Simulation summary

tetragonal zirconium(IV) oxide in P4₂/nmc, biaxially strained by -3.6% in the (001) plane by LDA (remark: without LO-TO splitting) -> ω_max(Γ) 723 cm^-1 [observed: unstrained ZrO2 (tetragonal, P42/nmc): highest zone-centre phonon 648 cm⁻¹ (powder, Raman spectroscopy)]